Computed values

orthorhombic SiSe2 (Ibam) | HSE06 hybrid DFT | volume: 35.5 Å³/atom [lab value: volume = 28.25 Å³/atom (diffraction)]
FeAl (Pm-3m) | MACE-MPA-0 (a learned potential that was trained on PBE), at its own relaxed structure and not DFT's | volume: 11.7 Å³/atom [lab value: volume = 12.32 Å³/atom (diffraction)]
zinc-blende CuCl (F-43m) | optB86b-vdW | volume: 19.3 Å³/atom [lab value: volume = 19.90 Å³/atom (diffraction)]
Fe2P-type GePt2 | GGA-PBE | volume: 15.9 Å³/atom
tetragonal spinel LiNbO4Zn | r2SCAN+D3 | volume: 10.9 Å³/atom [lab value: volume = 11.07 Å³/atom (293 K, diffraction)]
B1 CaSe | B3LYP | volume: 27.1 Å³/atom
tetragonal BCo2 (No. 140) | GGA-PBEsol | volume: 8.4 Å³/atom [lab value: volume = 8.85 Å³/atom (diffraction)]
monoclinic BiP2S7Tl2 (No. 15) | GGA-PBEsol | volume: 25.3 Å³/atom [lab value: volume = 25.30 Å³/atom (175 K, diffraction)]